Simulation summary

With LDA, we obtain for cadmium gallium selenide (CdGa2Se4) (space group I-4) (keeping the CdGa2S4 lattice) an effective mass of electrons of 0.13 m0. Experiment gives unstrained CdGa2Se4 (I-4) an electron mass of 0.14 m_e (single crystal, 13 K, analysis of measured exciton spectra).

With MACE-MPA-0 (machine-learned potential), we obtain for white tin (tin) a frequency of the lowest Γ-point optical mode (negative values denote imaginary frequencies) of 47.75 cm^-1.

With GFN1-xTB (tight binding), we obtain for wurtzite germanium carbide (space group P63mc) (+1% biaxial strain parallel to (0001)) a strain energy of 2.930 meV atom⁻¹ and an average in-plane normal stress (+ tensile, − compressive) of 3.723 GPa.

Calculations on iron (Fe) (space group Fm-3m) with PET-OMAD-S (machine-learned potential) yield a K0 of 300 GPa. Experiment gives Fe (Im-3m) a bulk modulus of 160 GPa (approximate value).

Calculations on PdAgSnSb (space group P3m1) with GGA-PBEsol yield a Debye temperature from elastic constants of 208.2 K.

With GGA-PBEsol, we obtain for Ga2AlN3 (space group I-4m2) (+0.5% biaxial strain parallel to (001)) an elastic constant C33 of 263.1 GPa, an elastic constant C44 of 158.6 GPa, a strain energy of 0.322 meV atom⁻¹, a Hill-averaged Poisson ratio of 0.260, a longitudinal sound speed in the polycrystalline material of 8.045 km s⁻¹ and an aggregate shear-wave velocity VS of 4.584 km s⁻¹.

Calculations on TiSiC2 (space group R3m) (ε_biax = +2% in the (0001) plane, all other strains zero) with PET-MAD-S 1.6+D3(BJ) (machine-learned potential) yield a frequency of the lowest Γ-point optical mode (negative values denote imaginary frequencies) of 204.3 cm^-1.

With GGA-PBEsol, we obtain for Pb4Te3Se (space group Pm-3m) (remark: doubtful: the cell and its end members may not have kept one structure) a ΔE_mix vs. Fm-3m PbSe and Fm-3m PbTe of 22.73 meV atom⁻¹.